Simulation summary

Cd5ZnSSe5 (space group Pm) | PBE0@PBE | computed band-gap energy 2.1 eV
Mg2STe (space group R3m) | RPBE | V/N 30 Å3/atom
ZrTaAlC (space group P-6m2) | DFT-PBEsol | computed band-gap energy 0.0 eV
In4PAsSb2 (space group Cm) | PET-OMAD-S (machine-learned potential) | Debye temperature derived from elastic moduli 211.5 K
SnC (space group P3m1) | DFT-PBE | ρ_calc 6.602 g/cm^3 | mean NN distance 2.201 Å | a-axis length 3.595 Å | lattice parameter c 14.69 Å | average distance from the Sn site to its 4 nearest neighbors 2.202 Å
NbScH2 (space group Pmmm), uniaxially strained by +1.6% along [100] | DFT-r2SCAN | density of states within about 0.2 eV of the Fermi energy 0.392 states/eV per atom | mean magnitude of the group velocity on the Fermi surface 3.413 10⁵ m/s | total energy per atom referenced to zero strain 1.957 meV/atom | stress along the uniaxial loading direction (positive for tension) 3.385 GPa
CoCdF4 (space group Cmmm), opposite spins on successive (110) layers | DFT-PBEsol | ρ_calc 5.152 g/cm^3 | mean NN distance 2.050 Å
CuHV2O6 (space group R3) | PET-MAD-S 1.6 (machine-learned potential) | lowest optical-branch frequency at the BZ center (negative for an imaginary mode) -1484 cm⁻¹
SnSi2C3 (space group I-4m2), -2.4% biaxial strain in the (001) plane | DFT-PBEsol | a-axis length 3.153 Å | lattice parameter c 14.09 Å | ρ_calc 5.002 g/cm^3 | mean NN distance 1.927 Å | shortest C nearest-neighbour distance 1.884 Å | longest center-to-vertex distance in the C coordination polyhedron 2.119 Å
Bi4Se3Te3, 2D form, lattice fixed to that of Bi4S3Te3 | PBE+D4 | electron affinity χ 4.6 eV
InGaN2 (space group R3m) | DFT-PBE | V/N 14 Å3/atom
SnF4 (space group I4/mmm), under biaxial strain of -1.6% in the (001) plane | r2SCAN+D3(BJ) | a-axis length 4.007 Å | lattice parameter c 7.708 Å | ρ_calc 5.224 g/cm^3 | mean NN distance 1.943 Å | longest center-to-vertex distance in the F coordination polyhedron 2.004 Å | strain component in the direction normal to (001) 0.087 % [experiment: unstrained SnF4 (SnF4 type, I4/mmm): a = 4.048, c = 7.93 Å; unstrained SnF4 (tetragonal, I4/mmm): density 4.78 g/cm³ (298 K)]
CuMg3O4 (space group Pm-3m) | MACE-MPA-0 (machine-learned potential) | longitudinal acoustic velocity (polycrystalline average) 8.206 km/s | transverse sound velocity vt of the polycrystalline aggregate 4.752 km/s | Debye temperature derived from elastic moduli 739.0 K
SnTiPb2O6 (space group I4/m), under biaxial strain of -0.5% in the (110) plane | SevenNet-0 (machine-learned potential) | V/N 13 Å3/atom
Ta5VN6 (space group Cm) | DFT-r2SCAN | formation energy -1.3 eV/atom
Zn3Cs2N2Se (space group P6/mmm) | DFT (LDA) (remark: without LO-TO splitting) | highest phonon wavenumber at q = 0 (without LO–TO splitting) 868 cm⁻¹
AgSbF2Br2 (space group Pmn21) | HSEsol | computed direct gap Eg,dir 3.048 eV
GaGeSbSe4 (space group I-4m2) | DFT-PBE | density of states within about 0.2 eV of the Fermi energy 0.295 states/eV per atom
ZrTi3O8 (space group P-4m2), -3.6% biaxial strain in the (110) plane | DFT-PBE | total energy per atom referenced to zero strain 21.25 meV/atom | average in-plane stress (tensile positive) -7.533 GPa
In3YN4 (space group Cmmm) | DFT-PBE | V/N 13 Å3/atom
In2AuAg5 (space group C222), uniaxial [010] strain of +1.6%, laterally clamped | PET-OMat-S (machine-learned potential) | total energy per atom referenced to zero strain 1.550 meV/atom | stress along the uniaxial loading direction (positive for tension) 1.573 GPa
marcasite RuP2 | DFT (LDA) | V/N 14 Å3/atom [experiment: volume 14.42 Å³/atom (diffraction)]
Zn5S3Te2 (space group C2) | HSE06@PBE | computed direct gap Eg,dir 2.536 eV
NiFeB2 (space group Amm2), uniaxially strained by -2.4% along [010] | DFT-PBE | magnetization M 0.2 μ_B/atom